- LaSc (P4/mmm), -1% biaxial strain in the (001) plane: PET-OMat-S (machine-learned potential) (remark: without LO-TO splitting) ω_max(Γ) 152 cm-1
- B2 ScRu (Pm-3m): r2SCAN meta-GGA (remark: without LO-TO splitting) ω_max(Γ) 217 cm-1
- IrSc (Pm-3m, #221), in the LuIr lattice: DFT (PBEsol) (remark: without LO-TO splitting) ω_max(Γ) 159 cm-1
- TaMn2 (P63/mmc): CHGNet 0.3.0 (machine-learned potential) (remark: without LO-TO splitting) ω_max(Γ) 203 cm-1
- SnZn2GeO6 (R3, #146): DFT (PBEsol) (remark: without LO-TO splitting) ω_max(Γ) 695 cm-1
- Co6WAl (P-6m2, #187): PET-OMat-S (machine-learned potential) (remark: without LO-TO splitting) ω_max(Γ) 348 cm-1
- Ti2SrBaO6 (P4mm, #99): DFT (PBEsol) (remark: without LO-TO splitting) ω_max(Γ) 748 cm-1
- ZnS (F-43m, #216), in the ZnSe lattice: DFT (PBEsol) (remark: without LO-TO splitting) ω_max(Γ) 209 cm-1 [experiment: unstrained ZnS (F-43m): highest zone-centre phonon = 277 cm⁻¹ (Raman scattering at room temperature)]
- AlMgPO5 (P21/c, #14): PET-OMat-S (machine-learned potential) (remark: without LO-TO splitting) ω_max(Γ) 1140 cm-1
- half-Heusler ZrNiSn (F-43m), +2% biaxial strain in the (001) plane: DFT (PBEsol) (remark: without LO-TO splitting) ω_max(Γ) 222 cm-1
- TiWO4 (Cmmm, #65): PET-OMat-S (machine-learned potential) (remark: doubtful: it relaxed to a cell whose proportions differ from the given one's by over 8%; without LO-TO splitting) ω_max(Γ) 739 cm-1
- PbNaKN2 (P-4m2, #115): PET-MAD-S 1.6 (machine-learned potential) (remark: without LO-TO splitting) ω_max(Γ) 422 cm-1
- MoTiS4 (P-6m2, #187): GFN1-xTB (tight binding) (remark: doubtful: it relaxed to a cell whose proportions differ from the given one's by over 8%; without LO-TO splitting) ω_max(Γ) 395 cm-1
- ZrSiO4 (F-43m, #216), (110) plane strained biaxially by -1.5%: SevenNet-0 (machine-learned potential) (remark: without LO-TO splitting) ω_max(Γ) 1057 cm-1 [experiment: unstrained ZrSiO4 (zircon, tetragonal, I41/amd): highest zone-centre phonon = 1008 cm⁻¹ (Raman spectroscopy)]
- rutile CoF2: DFT (PBEsol) (remark: without LO-TO splitting) ω_max(Γ) 465 cm-1
- NbP (I41md, #109), (001) plane strained biaxially by -1%: PET-MAD-S 1.6 (machine-learned potential) (remark: without LO-TO splitting) ω_max(Γ) 370 cm-1 [experiment: unstrained NbP (I41md): highest zone-centre phonon = 391 cm⁻¹ (single crystal, Raman at room temperature)]
- CsCl-type AlIr: DFT-LDA (remark: without LO-TO splitting) ω_max(Γ) 296 cm-1
- CrN (P-6m2): SevenNet-l3i5 (machine-learned potential) (remark: without LO-TO splitting) ω_max(Γ) 374 cm-1 [experiment: CrN (Fm-3m): highest zone-centre phonon = 403 cm⁻¹ (film, 300 K, far-infrared ellipsometry)]
- GaTe, sheet: DFT (PBEsol) (remark: without LO-TO splitting) ω_max(Γ) 289 cm-1
- HgCd2MgS4 (Cm, #8): SevenNet-l3i5+D3(BJ) (machine-learned potential) (remark: without LO-TO splitting) ω_max(Γ) 329 cm-1
- Co2W (P-3m1, #164): PET-OMat-S (machine-learned potential) (remark: without LO-TO splitting) ω_max(Γ) 217 cm-1
- NbKH3 (Pm-3m, #221), (111) plane strained biaxially by +1%: DFT (PBE) (remark: without LO-TO splitting) ω_max(Γ) 1264 cm-1
- CrF2 (P21/c, #14), (100) plane strained biaxially by -1.2%: r²SCAN+rVV10 (remark: without LO-TO splitting) ω_max(Γ) 522 cm-1
- NiB (Cmcm), +1.5% uniaxial strain along [001]: DFT (PBEsol) (remark: without LO-TO splitting) ω_max(Γ) 760 cm-1
- rutile SnO2 (P42/mnm), +2% biaxial strain in the (001) plane, other dimensions held: rigid-ion Morse (force field) (remark: without LO-TO splitting) ω_max(Γ) 801 cm-1 [experiment: unstrained SnO2 (rutile, P42/mnm): highest zone-centre phonon = 779.2 cm⁻¹ (powder, Raman)]
- alpha-quartz SiO2, (0001) plane strained biaxially by -1%: BKS (force field) (remark: without LO-TO splitting) ω_max(Γ) 1229 cm-1 [experiment: unstrained SiO2 (P3221): highest zone-centre phonon = 1157 cm⁻¹ (1.5 K, infrared reflectivity fit)]
- Ga2AsSb (P3m1): WC (remark: without LO-TO splitting) ω_max(Γ) 253 cm-1
- GaInN2 (Pmc21, #26), +1.5% [010] uniaxial strain: GFN1-xTB (tight binding) (remark: without LO-TO splitting) ω_max(Γ) 456 cm-1
- ZnSnO2 (Imma): MACE-MPA-0+D3(BJ) (machine-learned potential) (remark: without LO-TO splitting) ω_max(Γ) 530 cm-1
- MoS2, ultrathin sheet, uniaxially strained in-plane by +1.5%, normal to a shortest lattice vector, remaining dimensions unchanged: non-SCC DFTB+LJ (tight binding) (remark: without LO-TO splitting) ω_max(Γ) 720 cm-1
- alpha-GaN, (0001) plane strained biaxially by +2%: DFT (PBE) (remark: without LO-TO splitting) ω_max(Γ) 639 cm-1 [experiment: unstrained GaN (P63mc): highest zone-centre phonon = 692 cm⁻¹ (300 K, inelastic x-ray scattering)]
- gamma''-FeN: DFT (PBEsol) (remark: without LO-TO splitting) ω_max(Γ) 650 cm-1